{"formula": "cubic antiperovskite Ca3GeO", "sg": "No. 221", "case": "P = 2 GPa", "measured": "Ca3GeO (Pm-3m) at ambient pressure: volume 21.14 Å³/atom (diffraction)", "xc": "MACE-MPA-0 (machine-learned potential)", "volume [Å³ per atom]": 21.2}
{"formula": "TiSn2SSe5", "sg": "No. 156", "xc": "r2SCAN+rVV10", "density [g/cm³]": 5.351, "mean distance to the nearest neighbour [Å]": 2.630, "lattice constant a [Å]": 3.725, "lattice constant c [Å]": 18.40, "mean distance from the Ti site to its 6 nearest neighbours [Å]": 2.545}
{"formula": "Mo2TiSiN2", "sg": "No. 99", "xc": "RPA@r2SCAN", "energy of formation [eV per atom]": -0.16}
{"formula": "GaIn2Te2S", "sg": "No. 99", "case": "P = 1 GPa", "xc": "rev-vdW-DF2", "volume [Å³ per atom]": 27.9}